Simulation summary

monoclinic VMnLa₂O₆ (P2₁/c)
functional: r2SCAN
computed E_g (direct): 0.14 eV

LiGeBO3 (P-1)
functional: HSE06
net magnetization: 0.00 μB per atom

monoclinic MnNaF₄ (P2₁/c)
functional: r2SCAN+U
V/N: 12.8 Å³/atom
expt.: volume 12.78 Å³/atom (diffraction)

tetragonal BaTl₃Cl₅ (I4/mmm)
functional: r2SCAN
ion-clamped dielectric constant (r²SCAN): 4.03

stibivanite (VSb₂O₅) (C2/c)
functional: r2SCAN+U
V/N: 15.1 Å³/atom
expt.: volume 14.76 Å³/atom (diffraction)

orthorhombic TiMgCu₂S₄ (Pmn2₁)
functional: r2SCAN
computed E_g: 1.30 eV

rhombohedral LaNa₃I₃Br₃ (R3)
functional: r2SCAN+rVV10
formation enthalpy: -1.75 eV/atom

orthorhombic Cd₂BaP₂ (Pnnm)
functional: PBE
crystal density: 4.91 g/cm3
energy above the convex hull of competing phases: 117 meV/atom
cohesive energy per atom: 2.58 eV/atom

trigonal calcium cyanamide (P3₁21)
functional: r2SCAN
formation enthalpy: -0.89 eV/atom
expt.: CaCN2 (R-3m): formation enthalpy -84 kcal/mol (298 K)

cubic Cd₂Ca (Fd3̄m)
functional: PBE
computed E_g: 0.00 eV

orthorhombic potassium tetrafluoroborate
functional: GW (G0W0@r2SCAN)
computed E_g: 13.79 eV

orthorhombic GeNCl (Pca2₁)
functional: a fit to the RPA's screening (on r2SCAN's bands)
inverse range of the dielectric screening: 1.28 Å⁻¹

monoclinic cesium thorate (C2/m)
functional: HSE06
computed E_g: 3.78 eV

orthorhombic CoPt₂Si (Fmmm)
functional: r2SCAN
shear modulus μ: 81 GPa
modulus of elasticity: 217 GPa

hexagonal VLi₄O₂F₃ (P6₃/mmc)
functional: r2SCAN+rVV10
net magnetization: 0.00 μB per atom

Rb2ZnPdF6 (I4/m)
functional: HSE06
computed E_g: 3.21 eV